With SCC-DFTB (tight binding), we obtain for cubic diamond (C) a volume of 5.6 Å³ per atom. Measurements on it find a volume of 5.67 Å³/atom (293 K, diffraction). Calculations on L10 AlTi with DFT (PBEsol) yield a density of states within about 0.2 eV of the Fermi level of 0.890 states/eV per atom and a mean Fermi velocity of 3.754 10⁵ m/s. Calculations on In4GaAlN6 (space group Cm) with DFT (PBEsol) yield an electron effective mass of 0.08 electron masses. With RPBE, we obtain for the potassium barium iron arsenide KBaFe4As4 (space group C2/m) a magnetic moment of 0.17 μB per atom.